{"formula": "PdCu3", "sg": "Cmcm", "xc": "SG4", "mean atomic volume [Å³ per atom]": 12.3, "lab value": "PdCu3 (P4/mmm): volume 12.50 Å³/atom (diffraction)"}
{"formula": "MgScRh", "sg": "I4mm, tetragonal", "xc": "PET-OMat-S (machine-learned potential)", "mean atomic volume [Å³ per atom]": 18.6}
{"formula": "MoAl2", "sg": "P4/mmm, tetragonal", "xc": "EAM (force field)", "mean atomic volume [Å³ per atom]": 22.0}
{"formula": "Zn2GeSiSb3As", "sg": "P1", "xc": "r²SCAN", "mean atomic volume [Å³ per atom]": 26.4}
{"formula": "GeSi3", "sg": "Cmcm", "case": "-1.5% biaxial strain in the (001) plane", "xc": "LDA", "mean atomic volume [Å³ per atom]": 19.9}
{"formula": "CaSn2Te3", "sg": "P-3m1, trigonal", "xc": "MACE-MPA-0 (machine-learned potential)", "mean atomic volume [Å³ per atom]": 33.3}
{"formula": "LiCd2GaS4", "sg": "I-42m", "case": "+3% biaxial strain in the (001) plane", "xc": "HSE03", "mean atomic volume [Å³ per atom]": 23.3}
{"formula": "ScPO4", "sg": "P21/c, monoclinic", "xc": "r²SCAN", "mean atomic volume [Å³ per atom]": 9.2, "lab value": "ScPO4 (I41/amd): volume 10.43 Å³/atom (diffraction)"}
{"formula": "RbIr2As2", "sg": "I4/mmm, tetragonal", "xc": "HSE", "mean atomic volume [Å³ per atom]": 22.8}
{"formula": "NiSiO3", "sg": "R-3, rhombohedral", "case": "-0.75% uniaxial strain along [0001]", "xc": "HSE", "mean atomic volume [Å³ per atom]": 8.7}
{"formula": "Cs2Na3LiP2", "sg": "Pm, monoclinic", "xc": "WC", "mean atomic volume [Å³ per atom]": 29.5}
{"formula": "RbSrCaO6I", "sg": "R3, rhombohedral", "case": "at 10 GPa", "xc": "r2SCAN+D4", "mean atomic volume [Å³ per atom]": 14.2}
{"formula": "CsYIn2Br6", "sg": "R3, rhombohedral", "xc": "WC", "mean atomic volume [Å³ per atom]": 39.0}
{"formula": "RbY2TlS4", "sg": "P-6m2, hexagonal", "xc": "rSCAN", "mean atomic volume [Å³ per atom]": 26.6}
{"formula": "Ta2AgAl5", "sg": "P4/mmm, tetragonal", "xc": "r²SCAN", "mean atomic volume [Å³ per atom]": 16.3}
{"formula": "ordered Sn0.25Si0.75", "sg": "P3m1, trigonal", "case": "at 1 GPa", "xc": "SCAN", "mean atomic volume [Å³ per atom]": 23.0}
{"formula": "tetragonal PdO", "sg": "P42/mmc, tetragonal", "xc": "r²SCAN", "mean atomic volume [Å³ per atom]": 12.5, "lab value": "volume 12.23 Å³/atom (diffraction)"}
{"formula": "CaInN", "sg": "P4/nmm, tetragonal", "xc": "GGA-PBEsol", "mean atomic volume [Å³ per atom]": 17.9}
{"formula": "GaAl3PNAs2", "sg": "Cm, monoclinic", "xc": "rSCAN", "mean atomic volume [Å³ per atom]": 18.5}
{"formula": "Sc2HfGa", "sg": "P4/mmm, tetragonal", "xc": "HSE", "mean atomic volume [Å³ per atom]": 21.2}
{"formula": "Ta2W2Mo", "sg": "I4mm, tetragonal", "xc": "r²SCAN", "mean atomic volume [Å³ per atom]": 16.5}
{"formula": "SnPbAuI7", "sg": "P1, triclinic", "xc": "r2SCAN-L", "mean atomic volume [Å³ per atom]": 40.2}
{"formula": "SnPtS2TeSe", "sg": "C2/m, monoclinic", "case": "-2.4% uniaxial strain along [010]", "xc": "r2SCAN+D3(BJ)", "mean atomic volume [Å³ per atom]": 24.0}
{"formula": "LaAlCO", "sg": "R-3m, rhombohedral", "xc": "HSE", "mean atomic volume [Å³ per atom]": 15.3}
{"formula": "LaAuZn2Ge", "sg": "Fmm2", "xc": "GGA-PBEsol", "mean atomic volume [Å³ per atom]": 19.6}
{"formula": "Cs2Pb2Cl5Br", "sg": "Amm2, orthorhombic", "xc": "BEEF-vdW", "mean atomic volume [Å³ per atom]": 38.8}
{"formula": "HfZrPb", "sg": "P4/nmm", "xc": "BEEF-vdW", "mean atomic volume [Å³ per atom]": 24.0}
{"formula": "NaMg2InSe4", "sg": "I-42m, tetragonal", "xc": "PET-OMAD-S (machine-learned potential)", "mean atomic volume [Å³ per atom]": 28.1}
{"formula": "Hg4Cu4As3P", "sg": "I4mm, tetragonal", "xc": "GGA-PBEsol", "mean atomic volume [Å³ per atom]": 17.6}
{"formula": "BAl6P6As", "sg": "R3m, rhombohedral", "xc": "revPBE0", "mean atomic volume [Å³ per atom]": 19.8}
{"formula": "Te4SbAs3I4", "sg": "Cm, monoclinic", "xc": "rVV10", "mean atomic volume [Å³ per atom]": 34.9}
{"formula": "Ga4AlP2Sb3", "sg": "Cm, monoclinic", "xc": "r²SCAN", "mean atomic volume [Å³ per atom]": 25.1}